DFT results

HSE06 run on ordered In0.5Ga0.5Sb [P3m1, trigonal] finished: theoretical band-gap energy = 0.00 eV; vs measured: In0.5Ga0.5Sb (alloy, F-43m): band gap 0.43 eV
BEEF-vdW run on Mn7Ni [Pmmm, orthorhombic] (remark: doubtful: it includes the strain energy of another functional's geometry) finished: heat of formation = 0.09 eV per atom
rev-vdW-DF2 run on W2HfS2Se2Te2 [P3m1, trigonal] finished: average volume per atom = 22.3 Å³ per atom
PET-MAD-S 1.6 (machine-learned potential) run on Na2CdSiSe4 [I-42m] finished: bulk modulus = 33 GPa
HSE06 run on ordered Ta0.5Nb0.5Co3 [Pmm2, orthorhombic] finished: theoretical band-gap energy = 0.00 eV
PET-OMat-S (machine-learned potential) run on NbAu4 [I4/m, tetragonal] finished: bulk modulus = 148 GPa
r²SCAN run on Sn7Se6Te [C2/m, monoclinic] finished: ρ_calc = 6.073 g/cm3, mean nearest-neighbour distance = 3.001 Å, length of lattice vector a = 18.73 Å, b-axis length = 4.296 Å, c = 10.49 Å, interaxial angle β in the conventional cell = 111.9 degrees
PBEsol run on Pb7SnS6Se2 [C2/m, monoclinic], -0.5% equibiaxial strain in (100) finished: strain energy Es = 0.286 meV per atom, average in-plane normal stress (+ tensile, − compressive) = -0.313 GPa
PBEsol run on ScInO3 [P2/m, monoclinic] finished: average electron effective mass = 0.56 m0
r2SCAN+rVV10 run on Y2ScInN4 [Pmmm, orthorhombic], constrained to the Y2ScGaN4 lattice finished: theoretical band-gap energy = 1.13 eV
PET-OMat-S (machine-learned potential) run on Ag2Li2TiS4 [I-42m, tetragonal], [001] axis strained uniaxially by -1% finished: strain energy Es = 0.216 meV per atom, uniaxial tensile stress (negative in compression) = -0.313 GPa
PBEsol run on Hf3Cu [P4/mmm, tetragonal] finished: softest optical mode frequency at q = 0 (negative if unstable) = 80.56 cm⁻¹
r²SCAN run on RuPtAg2Al4 [P4mm, tetragonal] finished: mean density of states in a window of roughly ±0.2 eV centred on EF = 0.190 states/eV per atom
r2SCAN+D3(BJ) run on C4H8Cl2N8Zn [P21/c, monoclinic], at p = 3 GPa finished: length of lattice vector a = 4.770 Å, b-axis length = 13.37 Å, c = 14.42 Å, ρ_calc = 2.199 g/cm3, mean nearest-neighbour distance = 1.233 Å, minimum first-shell distance around Cl = 2.212 Å; vs measured: C4H8Cl2N8Zn (P21/c): a = 4.931, b = 14.616, c = 15.503 Å (single crystal, 293 K, single-crystal X-ray diffraction, on the paper's own axes)
LDA run on K2PbCd2Te4 [C2/m, monoclinic], [100] axis strained uniaxially by -2% finished: theoretical min. direct gap = 1.419 eV
TASK run on Li4Bi2Al2Se3S5 [P1, triclinic] finished: average electron effective mass = 0.54 m0